Benchmark for C22H18N4O4 (P-1)

Volume
- calculated, r2SCAN+rVV10: 8.87 Å³/atom
- experiment: 9.47 Å³/atom (296 K, diffraction)